Calculations on In6NSb2PAs2 (space group Cm) (+2.4% biaxial strain in the (001) plane) with DFT-r2SCAN yield a maximum distance from Sb to its first-shell neighbors of 2.962 angstrom and a strain perpendicular to the (001) plane of -2.519 %.

Calculations on Mg3LiCu2 (space group P4/mmm) with PET-OMat-S (machine-learned potential) yield a formation energy per atom of -0.09 eV atom⁻¹.

Calculations on Mg3Pb2S4Se2Zn (space group P1, No. 1) ((001) biaxial strain, ε = -0.75%) with DFT-HSE06 yield a maximum distance from Mg to its first-shell neighbors of 2.639 angstrom and a strain perpendicular to the (001) plane of 0.929 %.

With MS0, we obtain for Ti3Nb3Pb2 (space group R32) (on the lattice of Ti3Nb3Pt2) a spectral reflectance at 589 nm of 58.96 %, an optical constant n at 589 nm of 3.256, an extinction coefficient k at 589 nm of 3.690, an optical constant n at 193 nm of 1.898 and an extinction coefficient k at 193 nm of 2.320.

Calculations on C4OS5 (space group Pc, No. 7) (under an applied pressure of 2 GPa) with r²SCAN+D3(BJ) yield a unit-cell parameter a of 3.727 angstrom, a cell length b of 10.34 angstrom, a c of 8.548 angstrom, a mass density of 2.313 g/cm^3 and a mean distance to the closest neighbouring atom of 1.530 angstrom. In experiments on C4OS5 (Pc), a = 3.964, b = 11.021 Å (single crystal, 294 K, single-crystal X-ray diffraction, on the paper's own axes).

Calculations on Mo3NbS7Se (space group P3m1, No. 156) with HSE06+D3(BJ) yield a formation energy per atom of -1.07 eV atom⁻¹.

With DFT-HSE06, we obtain for AsBa4Hg2P3 (space group P1, No. 1) (Cm configuration, 44% heteroatomic pairs) a calculated band gap E_g of 0.83 eV.

With DFT-PBEsol, we obtain for KCoGaF6 (space group P312) a spectral reflectance at 589 nm of 3.986 %, an optical constant n at 589 nm of 1.499, an extinction coefficient k at 589 nm of 0.002, an optical constant n at 193 nm of 1.662 and an extinction coefficient k at 193 nm of 0.265.

With DFT-r2SCAN, we obtain for Cu8Ga (space group I4/mmm, No. 139) a C33 of 189.1 GPa, a C44 of 82.69 GPa, an isotropic Poisson ratio (VRH) of 0.356, a longitudinal wave velocity of the polycrystalline aggregate of 4.959 km s⁻¹, a polycrystalline shear wave velocity of 2.341 km s⁻¹ and a Debye temperature from elastic constants of 345.0 K.

Calculations on Co4Ir2MoTi (space group Amm2, No. 38) with DFT-HSE06 yield an electronic DOS in a window of about ±0.2 eV centered on the Fermi energy of 0.338 states/eV per atom.

With DFT-PBEsol, we obtain for CoGeIn (space group P4/nmm, No. 129) a formation energy per atom of -0.12 eV atom⁻¹.

Calculations on AlAuTi2 (space group I4/mmm, No. 139) (fixed Hf2AuAl cell) with WC yield an electronic DOS in a window of about ±0.2 eV centered on the Fermi energy of 1.034 states/eV per atom, an average Fermi velocity of 2.904 10⁵ m/s, a spin polarization around the Fermi energy of -3.02 % and a largest local spin magnetic moment μ_spin of 0.568 Bohr magnetons.